formula & symmetry & case & method & remark & result & lab value \\
\hline
Cu1 Ir1 O4 & I4$_1$md & - & r²SCAN & - & lowest Γ-point phonon frequency excluding acoustic modes (imaginary reported as negative) 131.2 cm⁻¹ & - \\
KNa2YCl6 & R3 & +1.5% biaxial strain in the (0001) plane & r²SCAN & - & volume 28.4 Å3/atom & - \\
Be1 Cd1 Hg1 Te3 & P3m1 & - & mTASK & - & computed VBM–CBM gap 1.32 eV & - \\
Al3 Cu1 Ni1 Pd1 Zr3 & P$\bar{6}$ & biaxial ε$_∥$ = +1.5%, (11$\bar{2}$0) plane & EAM (force field) & - & volume 17.4 Å3/atom & - \\
Fe6 Ir1 W1 & P4/mmm & - & WC & doubtful: it includes the strain energy of another functional's geometry & formation energy from the elements 0.03 eV/atom & - \\
CV2 & P-3m1 & -2% biaxial strain in the (11-20) plane & GGA-PBEsol & - & volume 10.3 Å3/atom & unstrained CV2 (Pbcn): volume = 10.99 Å³/atom (diffraction) \\
Bi1 S2 Sb5 Te7 & Cm & - & rVV10 & - & formation energy from the elements -0.17 eV/atom & - \\
Hg2 Se4 Si1 & I$\bar{4}$2m & lattice fixed to that of Hg$_2$SiS$_4$ & r²SCAN & - & computed VBM–CBM gap 1.30 eV & - \\
A15 Cr$_3$Ru & - & - & GGA-PBEsol & - & volume 11.9 Å3/atom & - \\
Na2 Pt1 S2 & Immm & - & HSE & - & longest Pt bond length in the first coordination shell 2.348 Å & - \\
Ag3 Cu2 Sc6 Zn1 & I4mm & - & GGA-PBEsol & - & density 5.976 g/cm3; mean nearest-neighbor separation 2.840 Å; lattice parameter a 4.641 Å; length of lattice vector c 20.27 Å; average first-shell bond length around the Sc site 3.012 Å & - \\
F6 Fe1 Pt1 & R$\bar{3}$ & - & r²SCAN & - & net spin moment 0.50 μB per atom & - \\